Task: estimate the r2SCAN meta-GGA result for NaCa₃MgAlIr₂O₁₂ (space group I4₁/a).
Answer: cell volume per atom 11.0 Å³ per atom

Task: estimate the r²SCAN+rVV10 result for SnVO₃F (space group C2/m).
Answer: cell volume per atom 10.7 Å³ per atom

Task: estimate the r²SCAN+rVV10 result for Nb₂SeO₆ (space group P2₁).
Answer: cell volume per atom 13.9 Å³ per atom

Task: estimate the r2SCAN meta-GGA result for BaTi5Al3 (space group P4/nmm).
Answer: cell volume per atom 21.5 Å³ per atom

Task: estimate the r²SCAN+rVV10 result for MgAl₂TeSe₃ (space group R3m).
Answer: cell volume per atom 25.8 Å³ per atom

Q: What does r2SCAN meta-GGA give for Ag₃ScO₃ (space group P1̄)?
A: The cell volume per atom is 14.7 Å³ per atom.

Task: estimate the r2SCAN meta-GGA result for Cu₅Si₃ (space group P1) (ISPIN = 1).
Answer: cell volume per atom 12.8 Å³ per atom

Q: What does r2SCAN meta-GGA give for Ta₃Fe₂Si (space group P1̄)?
A: The cell volume per atom is 14.5 Å³ per atom.

Q: What does r2SCAN meta-GGA give for LiNb₂VRh₄Sb₃Te (space group P4̄2m)?
A: The cell volume per atom is 19.3 Å³ per atom.

Q: What does r2SCAN meta-GGA give for FeF4 (space group P21212)?
A: The cell volume per atom is 12.2 Å³ per atom.

Task: estimate the HSE06 hybrid DFT result for BaAcGe₃ (space group Fmmm).
Answer: cell volume per atom 31.2 Å³ per atom

Task: estimate the r²SCAN+D4 result for Bi2PoTeS (space group P21/m).
Answer: cell volume per atom 32.7 Å³ per atom

Task: estimate the r²SCAN+rVV10 result for NiBBi (space group P2₁/m).
Answer: cell volume per atom 16.1 Å³ per atom

Q: What does r2SCAN meta-GGA give for Ti₆Ge (space group C2/m)?
A: The cell volume per atom is 16.8 Å³ per atom.

Task: estimate the r²SCAN+rVV10 result for Pd₂Au₂MoTe₅ (space group P1̄) (ISPIN = 1).
Answer: cell volume per atom 23.7 Å³ per atom

Task: estimate the r²SCAN+U result for Cu3(BO3)2 (space group P-62m).
Answer: cell volume per atom 16.0 Å³ per atom
Measurements on Cu3(BO3)2 (P-1) find a volume of 10.25 Å³/atom (diffraction).